crystal; space group; case; measured; theory; C44 [GPa]; Poisson's ratio (Hill); longitudinal wave speed c_L in a polycrystal [km/s]; shear sound speed (polycrystalline) [km/s]; θ_D from elastic constants [K]
YZn; Pm-3m, #221; on the lattice of YCu; unstrained YZn (Pm-3m): C44 47.3 GPa (single crystal, single-crystal measurement), Debye temperature 306.8 K (single crystal, from elastic constants, single-crystal elastic constants); GGA-PBEsol; 57.30; 0.308; 4.723; 2.489; 304.4
CrW3CN3; P3m1; -; -; PET-OMat-S (machine-learned potential); 122.4; 0.284; 6.436; 3.538; 546.6